Simulation summary

crystal	space group	case	theory	remark	result	lab value
MgZn5S5Se	#156	P_Se, 1 in every 4 substituted	LDA	doubtful: it includes the strain energy of another functional's geometry	energy of substitution 1.7 eV	-
Pt2SnBi	P-6m2	(11-20) surface, 4.2 Å film	HSE06	-	calculated band gap 0.0 eV	-
ZrNiAuAl	#164	-	LDA	doubtful: it includes the strain energy of another functional's geometry	heat of formation -0.6 eV atom⁻¹	-
Hf6GaSb2	#189	-	BEEF-vdW	-	volume 21 Å3/atom	-
Ti4N2PSb	P-6m2	neutral Sb-on-P antisite, 32-atom cell, from the pure elements	TM	doubtful: it includes the strain energy of another functional's geometry	E_f 2.1 eV	-
V5RhPt4	P4/mmm	(110) surface, 5.7 Å film	r2SCAN	-	avg. NN distance rNN 2.614 angstrom; slab thickness between the outermost nuclei 3.732 angstrom; shortest interatomic distance 2.523 angstrom	-
Sr4Ag2Cu2BiAs3	#44	-	PET-OMat-S (machine-learned potential)	-	transverse acoustic velocity vT in polycrystalline form 2.101 km/s; Debye temperature ΘD from the average sound velocity 235.5 K	-
Mo5Cr4	#139	-	LDA	-	mean density of states in a window of roughly ±0.4 eV centred on EF 0.843 states/eV per atom	-
Ta3Ni	#223	Hf_Ta, 1 in every 24 substituted	PBEsol	-	energy of substitution -0.1 eV	-
silver indium telluride	#115	-	r2SCAN	-	calculated widest band gap in the vicinity of the Fermi level 0.252 eV; calculated gap between the highest occupied and lowest unoccupied levels 0.252 eV	AgInTe2 (I-42d): band gap = 0.96 eV
Cs2MnSnTe4	#2	-	PBEsol+DMFT	-	largest lasting magnetic moment of any d shell in the paramagnetic regime 4.803 μB; largest instantaneous d-shell magnetic moment 4.824 μB	-
Heusler ZrCo2Al	-	Ge_Al, 1 in every 8 substituted	r2SCAN	-	a 6.044 angstrom; mean dopant–neighbour distance over the 8 closest atoms 2.618 angstrom; relative change in volume per atom -0.022 %	-